Calculated properties

At the HSE06 level, a neutral vacancy on the nitrogen sublattice (site 1 of 2) in Sc2Hf3NbN6 [C2/m] (36-atom host supercell, chemical potentials taken from the elemental phases) (remark: doubtful: it includes the strain energy of another functional's geometry) shows an energy of formation of 3.57 eV. According to r2SCAN+SOC, the (110) face of LiPdH [P4/mmm] (9.7 Å thin film) has a theoretical VBM–CBM gap of 0.00 eV. According to rVV10, Sn3WSe8 [P-3m1] has a formation energy of -0.27 eV atom⁻¹. At the r²SCAN level, an atomically thin sheet of FeCoTe4 [P2/m] (2-layer stack) shows a vacuum work function of 4.88 eV. According to MACE-MPA-0 (machine-learned potential), TiMn2Ga5 [I4/mmm] has a compression modulus of 107 GPa. At the SG4 level, BaSrCu2Si2 [P-3m1] shows a density of states N(E) averaged over approximately E_F ± 0.2 eV of 0.679 states/eV per atom. At the PBEsol level, Cs substituting for Ba in Ba2LaTaO6 [R-3] (12.5% Cs) shows a total magnetization of the cell of 1 Bohr magnetons and a maximum atom-resolved spin moment of 0.056 Bohr magnetons. At the r²SCAN level, Pb5CdS6 [C2/m] shows an atomic volume of 25.6 Å3/atom. According to r²SCAN, a neutral vacancy on the carbon sublattice (next to 3 Cr and 3 V) in Ti2V2CrC5 [R3m] (40-site supercell) has a maximum atom-resolved spin moment of 2.161 Bohr magnetons. At the AM05 level, a neutral vacancy on the arsenic sublattice in KCaAs [P4/nmm] (24-site supercell) shows a theoretical largest energy gap near the Fermi level of 0.528 eV and a theoretical E_LUMO − E_HOMO of 0.053 eV. At the HSE06 level, the (010) surface of PtSeTe [P21/m] (9.8 Å film) shows a vacuum work function of 5.07 eV. At the HSE06 level, the (010) face of SnGeSi [Imma] (6.3 Å thick hydrogen-passivated film) shows a theoretical min. direct gap of 0.915 eV. According to r²SCAN, the (101) face of Pt4AgCu5 [P4/mmm] (8.1 Å thin film) has a density of states N(E) averaged over approximately E_F ± 0.2 eV of 0.705 states/eV per atom. At the PET-OMAD-S (machine-learned potential) level, ZrIrPtZn [I-4m2] shows an arithmetic mean of the Voigt and Reuss shear moduli of 71.45 GPa, an aggregate Young's modulus Y (VRH) of 191.3 GPa, a second-order elastic constant C11 of 250.4 GPa, a second-order elastic constant C12 of 169.0 GPa, a second-order elastic constant C13 of 166.4 GPa and a second-order elastic constant C33 of 274.1 GPa. According to HISS, a fluorine dopant on an oxygen site in NaBa3BiO6 [R-3c] (sublattice concentration 1/24) (remark: doubtful) has a theoretical largest energy gap near the Fermi level of 1.725 eV. According to r²SCAN, a gold dopant on a ruthenium site (site 1 of 2) in Ru4RhAl5 [P4/mmm] (sublattice concentration 1/16) has a density of states N(E) averaged over approximately E_F ± 0.4 eV of 0.531 states/eV per atom. At the HSE06 level, a neutral vacancy on the indium sublattice (site 1 of 2) in In2Al4N5As [P3m1] (48-site supercell) (remark: doubtful) shows a total magnetization of the cell of 0.500 Bohr magnetons and a maximum atom-resolved spin moment of 0.380 Bohr magnetons. At the r²SCAN level, AlB2-type NbB2 [P6/mmm] shows a lattice parameter a of 3.103 Å and a unit-cell parameter c of 3.319 Å. Experimentally, it has a = 3.1, c = 3.3 Å (hexagonal). At the r²SCAN level, Be3Nb [R-3m] shows a density of states N(E) averaged over approximately E_F ± 0.4 eV of 0.284 states/eV per atom. At the HISS level, the (10-11) face of hexagonal Gd2O2S [P-3m1] (11.8 Å thin film) shows a theoretical VBM–CBM gap of 1.25 eV. Experiment gives bulk Gd2O2S (P-3m1) an optical gap of 4.6 eV (roughly, at an unstated temperature). According to r²SCAN, a palladium dopant on a gold site in NiAu3As8 [R-3] (8.33% Pd substitution) has a density of states N(E) averaged over approximately E_F ± 0.4 eV of 0.394 states/eV per atom. At the EV93 level, an iron dopant on a manganese site in Na2MnTeO6 [R3] (sublattice concentration 1/4) shows a total magnetization of the cell of 10.99 Bohr magnetons and a maximum atom-resolved spin moment of 2.776 Bohr magnetons. According to PET-MAD-S 1.6 (machine-learned potential), the (001) surface of BaIn [Cmcm] (5.5 Å film) has a γ_surf of 0.44 J/m2. According to r²SCAN, a neutral V-on-Al antisite (14-fold site) in V2Al3 [C2/m] (30-atom cell, V-rich) has an energy of formation of 0.22 eV.